Computed values

crystal; symmetry; case; measured; theory; result
CoPd; R-3m; +1% uniaxial strain along [0001]; -; DFT-PBEsol; "cell length a 2.631 angstrom; unit-cell parameter c 12.81 angstrom; density ρ 10.72 g cm⁻³; avg. NN distance r_NN 2.620 angstrom; distance from palladium to the closest atom in its first coordination shell 2.620 angstrom; longest center-to-vertex distance in the Pd coordination polyhedron 2.631 angstrom"
zinc-blende CdSe; -; -; CdSe (P63mc): volume = 28.05 Å³/atom (diffraction); PET-MAD-S 1.6+D3(BJ) (machine-learned potential); V/N 28.4 A^3/atom
Ti₂NbC₂N; I4mm; -; -; DFT-PBEsol; V/N 10.1 A^3/atom
hexagonal CdTe; -; -; a = 4.57, c = 7.47 Å (hexagonal), density = 5.9 g/cm³ (wurtzite, 300 K); DFT-PBEsol; "cell length a 4.585 angstrom; unit-cell parameter c 7.520 angstrom; density ρ 5.822 g cm⁻³; avg. NN distance r_NN 2.811 angstrom"